DFT results

[BLYP] InAlPAs (Cm): calculated smallest direct gap = 1.098 eV
[PBEsol] Al3P2As (C2/m) (remark: doubtful): electron effective mass = 0.19 m_e
[PET-MAD-S 1.6 (machine-learned potential)] Rh2ZnGa (P4/mmm): volume = 13.4 Å³/atom
[PBEsol+SOC] TaVPt6 (Cmmm): magnetic moment = 0.08 μB/atom
[SevenNet-0 (machine-learned potential)] Sr2H2O2ClBr (P3m1): formation energy = -2.15 eV/atom
[PET-OMat-S (machine-learned potential)] PbCdSSe (P3m1): bulk modulus = 41 GPa
[LAK] half-Heusler VCoGe: formation energy = -0.23 eV/atom
[LDA] hcp iridium: volume = 14.0 Å³/atom [measured: Ir (Fm-3m): volume = 14.15 Å³/atom (diffraction)]
[PBEsol] TiTaW2Si2 (Fmm2): formation energy = -0.47 eV/atom
[r2SCAN] LiScPb2O6 (R3), +1.6% strain along the [11-20] axis, no transverse cell relaxation: mean distance to the nearest neighbour = 2.098 Å, shortest distance from Li to its first shell of neighbours = 2.099 Å, longest distance from Li to its first shell of neighbours = 2.410 Å
[PBEsol] Ta3TiV2N6 (P-6) (remark: without LO-TO splitting): highest zone-center phonon = 710 cm-1
[optB86b-vdW] ordered BeHgS0.5Te1.5 (Pmm2), (001) plane strained biaxially by -1%: energy relative to the unstrained cell = 1.093 meV/atom, mean in-plane stress, positive in tension = -0.660 GPa
[rev-vdW-DF2] NbRu7 (Cmm2): calculated band gap = 0.00 eV
[PBEsol] GaB3As4 (P-3m1): formation energy = 0.51 eV/atom
[PBEsol] ordered Sc0.75Al0.25N (I4/mmm), (001) plane strained biaxially by -0.5%: calculated smallest direct gap = 0.262 eV
[LDA] NbTiCN (R3m): density of states within about 0.2 eV of the Fermi level = 0.330 states/eV per atom, mean Fermi velocity = 6.584 10⁵ m/s
[PBEsol] Al2Cu (Pmmm): bulk modulus = 85 GPa [measured: Al2Cu (I4/mcm): bulk modulus = 117 GPa (powder, equation of state fit)]
[rev-vdW-DF2] HfSSe (P3m1): volume = 23.5 Å³/atom
[r2SCAN] Hf2RuPd (Fm-3m): calculated band gap = 0.00 eV
[r2SCAN+rVV10] Sc2GeO5 (Cmc2_1): formation energy = -3.08 eV/atom
[r2SCAN] BaSrI3Cl (R3m): electron effective mass = 0.67 m_e
[PBEsol] SrCa4CdTe6 (C2/m): bulk modulus = 41 GPa
[r2SCAN] BaCaNi (P21/m): shortest distance from Ni to its first shell of neighbours = 2.430 Å, longest distance from Ni to its first shell of neighbours = 2.430 Å
[PET-OMAD-S (machine-learned potential)] CoSi2 (cobalt disilicide) (I4/mcm), P = 4.5 GPa (remark: without LO-TO splitting): highest zone-center phonon = 443 cm-1
[r2SCAN] ordered Al0.25In0.75P0.25As0.75 (Cm): formation energy = -0.16 eV/atom
[PBEsol] TiNbGaC (P-3m1): lowest optical phonon at the zone centre (negative if imaginary) = 86.92 cm⁻¹, resistivity from phonons at 300 K (in the basal plane) = 22.30 μΩ cm, resistivity from phonons at 300 K (along c) = 141.0 μΩ cm, electron-phonon coupling constant λ = 0.262, electrons' mean free path at 300 K = 8.684 nm
[r2SCAN] Fe3CoSn8 (P422) (remark: not the ground state): volume = 19.2 Å³/atom
[PBEsol] Ca5Au2O8 (I4/mmm): hole mass (harmonic mean over directions) = 1.511 m_e, elastic constant C11 = 164.8 GPa, elastic constant C12 = 168.2 GPa, elastic constant C13 = 26.92 GPa, elastic constant C33 = 230.9 GPa
[SevenNet-l3i5 (machine-learned potential)] MgGdPtGe2 (I-4m2): formation energy = -0.77 eV/atom
[MS0] ordered Cs0.5Rb0.5SnBr3 (R32): hole mass (harmonic mean over directions) = 0.098 m_e
[bond-order (force field)] Cd2SeTe (I-42d), at 0.5 GPa: volume = 30.3 Å³/atom
[PET-OMAD-S (machine-learned potential)] LaAuZn3 (I4mm) (remark: without LO-TO splitting): highest zone-center phonon = 187 cm-1